Calculated properties

compound & space group & system & experiment & theory & result \\
\hline
cubic double perovskite Cs$_2$AgInBr$_6$ & - & - & optical gap = 2.36 eV (powder, diffuse reflectance) & GGA-PBE & calculated minimum direct band gap 0.222 eV \\
YGa$_2$Al$_3$N$_6$ & P3m1 & under biaxial strain of +3% in the (11-20) plane, other dimensions fixed & - & PET-OMAD-S (machine-learned potential) & E(ε) − E(0) 25.20 meV per atom; half-trace of the in-plane stress tensor (compression negative) 10.72 GPa \\
Cd$_2$STe & R-3m & - & - & DFT-LDA & atomic volume 23.0 Å³/atom \\
SrGa$_2$HfO$_6$ & Imm2 & - & - & r²SCAN & ΔE$_f$ -2.71 eV/atom \\